crystal	symmetry	system	expt.	method	calculated bandgap [eV]
MoGeSi	I4mm	+3% biaxial strain in the (001) plane, other dimensions held	-	DFT (LDA)	0.00
GeSi$_2$O$_6$	C222	-	-	HSE06@PBE	6.41
FeAl	Pm-3m	-2% uniaxial strain along [001]	unstrained FeAl (Pm-3m): band gap = 0 eV (metallic, no gap)	DFT-PBE	0.00
ordered PbS$_{0.5}$Se$_{0.5}$	R$\bar{3}$m	-	PbS0.5Se0.5 (alloy, Fm-3m): band gap = 0.33 eV (300 K)	DFT-HSE06	0.66
SnGe2Si3N8	Pm	+2% uniaxial strain along [010]	-	HSE06@PBE	3.62
ZrNF	P4/nmm	-	-	GW (G0W0 from PBE)	3.21
SrSb$_2$O$_6$	P$\bar{3}$1m	on the lattice of CaSb2O6	unstrained SrSb2O6 (P-31m): band gap = 5.0 eV (powder, optical)	DFT-PBEsol	3.07
IrCo3GeSi3	R3	at 3 GPa	-	r2SCAN+rVV10	0.00